PdPb2 (space group I4/mcm) by EAM (force field) (remark: doubtful: it relaxed to a cell whose proportions differ from the given one's by over 8%) -> cell volume per atom 25.1 Å³ per atom [measured: volume = 22.95 Å³/atom (diffraction)]
Mo2ZrCN2 (space group I4/mmm) by PBEsol -> cell volume per atom 10.7 Å³ per atom